Q: What does DFT (r2SCAN) give for RuWSi (P31m, trigonal)?
A: The a-axis lattice constant is 6.167 Å and the c is 3.807 Å.

Q: What does rSCAN give for wurtzite InN (P63mc) (remark: doubtful: the gap is so narrow that the bands may be crossed or inverted)?
A: The calculated min. direct gap is 0.076 eV.
Experiment gives it a band gap of 0.7 eV (photoluminescence).

Task: estimate the DFT (PBE) result for an O-for-Cl substitution (site 3 of 3) in Mn2Rb3Cl7 (I4/mmm, tetragonal) (14.3% O substitution).
Answer: a-axis lattice constant 5.153 Å, c 23.98 Å, average bond length at the dopant site (2 nearest neighbors) 1.841 Å and change in cell volume per atom -7.933 %

Q: What does DFT (PBE) give for a S-for-N substitution (site 1 of 4) in α-Si3N4 (P31c, trigonal) (on 1 of 16 sublattice sites) (remark: doubtful)?
A: The energy of substitution is 5.4 eV.

Task: estimate the DFT (PBE) result for a Ni-for-Co substitution in ε-CoSi (on 1 of 16 sublattice sites).
Answer: a-axis lattice constant 4.433 Å, average bond length at the dopant site (13 nearest neighbors) 2.545 Å and change in cell volume per atom 0.239 %

Q: What does PBE+D3 give for KNa2AuO2 (Pnnm)?
A: The calculated band-gap energy is 2.0 eV.

Task: estimate the DFT (PBE) result for Cl substituting for F in CaF2 (Fm-3m) (1 in 16).
Answer: energy of substitution 3.5 eV

Q: What does DFT (PBEsol) give for a P-for-N substitution (site 2 of 4) in AlGa5N6 (R3, rhombohedral) (on 1 of 24 sublattice sites)?
A: The energy of substitution is 2.4 eV.